Computed values

[r2SCAN+D3(BJ)] CuSnO2 (space group P4mm, no. 99), isolated sheet, 1-layer (remark: doubtful): DOS within ~0.2 eV of E_F = 0.213 states/eV per atom
[rSCAN] beta-Ge3N4 (space group P63/m): calculated largest E_g near the Fermi energy = 2.494 eV, calculated energy separation between the highest filled and lowest empty states = 2.494 eV
[revPBE] GeWTe3, isolated sheet (remark: doubtful: it includes the strain energy of another functional's geometry): formation energy from the elements = 0.23 eV per atom
[PET-OMat-S (machine-learned potential)] Sc2InAl2N5 (space group R3m, no. 160): G_VRH = 122.3 GPa, VRH-averaged elastic modulus E = 305.2 GPa, c11 = 388.3 GPa, c12 = 128.3 GPa, c13 = 85.47 GPa, c33 = 440.2 GPa
[PBE] Al3SbAs2 (space group Cm, no. 8): lattice parameter along the a axis = 7.215 Å, unit-cell parameter b = 12.52 Å, cell length c = 4.168 Å, mass per unit volume = 3.809 g/cc, mean NN distance = 2.515 Å, avg. distance from Sb to its 4 NNs = 2.665 Å
[PBE+D3(BJ)] Bi2Te3-type In2Te3, bismuth-on-tellurium substitution (6-fold site), with 4.76% bismuth: lattice parameter along the a axis = 4.298 Å, cell length c = 28.09 Å, average of the 6 shortest interatomic distances from the doping site = 3.142 Å, relative change in volume per atom = -0.077 %
[PBE] SnSiO4 (space group Pnc2, no. 30) (remark: doubtful: it includes the strain energy of another functional's geometry): mixing energy relative to SnO2 and SiO2 in the Pbcn structure = 96.34 meV per atom
[PBE] ZB GaAs, (110) face, slab thickness = 16.3 Å: mean NN distance = 2.486 Å, height difference between the highest and lowest nuclei in the film = 14.76 Å, shortest interatomic distance d_min = 2.466 Å
[LDA] SiO2 (space group Pna21, no. 33), (100) face, slab thickness = 10.2 Å (remark: doubtful: it includes the strain energy of another functional's geometry): surface energy σ = 2.20 J/m2; vs lab value: SiO2 (phase not stated): mean surface energy 0.3 J/m²
[PBE] AuCuSn2 (space group Imm2), (010) surface, 5.2 Å film (remark: doubtful: it includes the strain energy of another functional's geometry): surface energy σ = 0.84 J/m2
[PBE] InAlPAs (space group R3m), (11-20) surface, 8.1 Å film: IP = 5.30 eV
[rev-vdW-DF2] Hf2SSe2Te (space group Pm, no. 6), isolated sheet, layer count 4 (remark: doubtful): DOS within ~0.2 eV of E_F = 0.093 states/eV per atom
[r²SCAN] NbSiC2 (space group R3m, no. 160), neutral carbon-site vacancy (next to 1 Nb and 3 Si), 28-atom supercell: DOS within ~0.4 eV of E_F = 0.372 states/eV per atom
[HSE06] 2H-WSSe, isolated sheet, 1-layer (remark: doubtful): conduction band minimum below the vacuum level = 3.11 eV
[r²SCAN] BaSr3Cu2O6 (space group C2, no. 5): DOS within ~0.4 eV of E_F = 0.130 states/eV per atom
[PBEsol] AuAgTe4 (space group P2/c, no. 13): lattice parameter along the a axis = 8.827 Å, unit-cell parameter b = 4.308 Å, cell length c = 10.13 Å; vs lab value: b = 4.478 Å (X-ray structure refinement, on the paper's own axes)
[r²SCAN] MgCdAl4O8 (space group F-43m, no. 216), neutral magnesium antisite on the aluminum site, 28-atom supercell, referenced to the pure elements: formation energy = 3.37 eV
[WC] AgAl (space group Pm, no. 6), zinc-on-silver substitution (site 3 of 4), 6.25% Zn doping, +1.5% biaxial strain in the (001) plane (remark: doubtful: differences from other cells or methods may come from unequal k-meshes, smearings or other settings): DOS within ~0.4 eV of E_F = 0.334 states/eV per atom
[PBE+D3(BJ)] HgPBr (space group Cm, no. 8), isolated sheet, layer count 5: mean NN distance = 2.386 Å, vertical distance between the top and bottom atoms = 23.06 Å, average spacing between adjacent layers = 5.135 Å
[PBEsol] marcasite-type RuSb2, neutral antimony antisite on the ruthenium site, -2.4% biaxial (001) strain, 24-atom supercell, Sb-rich conditions (remark: doubtful: it includes the strain energy of another functional's geometry): formation energy = 2.07 eV
[PBE+D3] InAlN2 (space group P3m1), (11-20) surface, 9.9 Å film (remark: doubtful: it includes the strain energy of another functional's geometry): surface energy σ = 1.54 J/m2
[PBE] CoAg (space group R-3m, no. 166), (11-20) face, slab thickness = 4.0 Å (remark: doubtful: it includes the strain energy of another functional's geometry): surface energy σ = 1.44 J/m2
[revPBE] Mg2SnSiN4 (space group I-4): harmonic average of the effective mass of holes over crystal directions = 1.099 mₑ
[PBE] Au2O3 (space group Fdd2), (010) surface, 9.6 Å film: conduction band minimum below the vacuum level = 6.34 eV